monoclinic Pb2ZrSnO6 (lead zirconium tin oxide) [#8], biaxially strained by +1.2% in the (001) plane by LAK (remark: doubtful) -> hole effective mass (harmonic mean over directions) 0.749 m_e
hexagonal LiZn2 intermetallic [#191] by GGA-PBEsol -> stiffness matrix element C13 16.50 GPa, stiffness matrix element C33 112.6 GPa, stiffness matrix element C44 17.40 GPa, Poisson's ratio (Hill) 0.263, aggregate compressional wave velocity VP 4.378 km s⁻¹, transverse acoustic velocity vT in polycrystalline form 2.484 km s⁻¹
hexagonal boron nitride [#187] by GFN1-xTB (tight binding) -> bulk modulus B 125 GPa; vs measured: BN (cubic, F-43m): bulk modulus 369 GPa
rhombohedral CoNiSi4 (cobalt nickel silicide) [#166] by GGA-PBE -> density ρ 4.899 g/cc, mean nearest-neighbour distance 2.311 Å, a-axis lattice constant 3.805 Å, length of lattice vector c 18.65 Å, mean distance between the cobalt site and the 8 closest atoms 2.313 Å
rhombohedral VNbCO [#160] by PET-OMAD-S (machine-learned potential) -> arithmetic mean of the Voigt and Reuss shear moduli 74.30 GPa, Young's modulus (Voigt–Reuss–Hill average) 200.8 GPa, stiffness matrix element C11 353.2 GPa, stiffness matrix element C12 164.3 GPa, stiffness matrix element C13 166.7 GPa, stiffness matrix element C33 320.2 GPa
rhombohedral ordered In0.5Ga0.5S0.5Se0.5 [#160], biaxially strained by -0.8% in the (0001) plane by PBE+D3 -> strain energy 1.043 meV/atom, mean in-plane normal stress in the tension-positive convention -0.820 GPa
rhombohedral ZrSSe [#160] by GGA-PBE -> calculated band gap 0.18 eV; vs measured: ZrSSe (alloy, P-3m1): band gap 1.32 eV (optical absorption)
monoclinic AuCu4Al5 intermetallic [#8] by rev-vdW-DF2 (remark: doubtful: it includes the strain energy of another functional's geometry) -> formation enthalpy -0.24 eV atom⁻¹
SiSn [I-4m2], at 2 GPa by r²SCAN -> V/N 21.0 Å³ per atom
ordered ZrS1.5Se0.5, atomically thin sheet, with the lattice vectors of Sn2S3Se by r²SCAN -> electron band mass 0.50 m_e
monoclinic Si2CGe [#8] by r²SCAN+D3(BJ) -> DOS within ~0.2 eV of EF 0.106 states/eV per atom
rhombohedral MgRuP2 (magnesium ruthenium phosphide) [#160] by DFT-LDA -> DOS within ~0.2 eV of EF 0.815 states/eV per atom, average band velocity magnitude at EF 3.609 10⁵ m/s
cubic silica [#227], at a pressure of 1.5 GPa by rSCAN -> calculated band gap 5.94 eV; vs measured: SiO2 (amorphous) at ambient pressure: band gap 8.9 eV (approximate)
SnBiSbTe4, atomically thin sheet by PBEsol+SOC -> valence band maximum below the vacuum level 5.04 eV
HfSiO4 [Ima2], at 3 GPa by r²SCAN -> V/N 18.5 Å³ per atom; vs measured: HfSiO4 (I41/amd) at ambient pressure: volume 10.73 Å³/atom (diffraction)
trigonal LaBiAl2O6 (lanthanum bismuth aluminum oxide) [#164] by MACE-MPA-0 (machine-learned potential) -> V/N 13.4 Å³ per atom
PdPtSe4O10 [P-1] by DFT-LDA (remark: doubtful: it includes the strain energy of another functional's geometry) -> formation enthalpy -0.88 eV atom⁻¹
trigonal PbMgS2 (lead magnesium sulfide) [#156] by rev-vdW-DF2 -> V/N 28.2 Å³ per atom
In5GaTe2Se4, sheet, +3% biaxial strain in its plane by LAK (remark: doubtful) -> valence band maximum below the vacuum level 6.02 eV
rock salt silver chloride [#225], biaxially strained by +1.5% in the (110) plane by GGA-PBEsol -> low-frequency dielectric constant 12.9; vs measured: unstrained AgCl (Fm-3m): static permittivity 12.3 (at 2 MHz)
tetragonal ordered Ge0.75Si0.25 [#115], +2% [001] uniaxial strain by GGA-PBE -> strain energy 2.633 meV/atom, longitudinal stress in uniaxial tension (+) or compression (−) 1.963 GPa
orthorhombic ordered Sc0.5In0.5N [#31], +1.6% [001] uniaxial strain by B3PW91 -> calculated band gap 2.81 eV
cubic SrLaFeTiO6 [#216], +0.75% [111] uniaxial strain by LAK -> magnetization M 0.23 μB per atom
rhombohedral IrCo intermetallic [#166] by GGA-PBE (remark: not the ground state) -> a-axis lattice constant 2.663 Å, length of lattice vector c 12.62 Å, density ρ 16.14 g/cc, mean nearest-neighbour distance 2.606 Å, minimum first-shell coordination distance d_min of Co 2.606 Å, longest Co–neighbour distance in the first coordination sphere 2.663 Å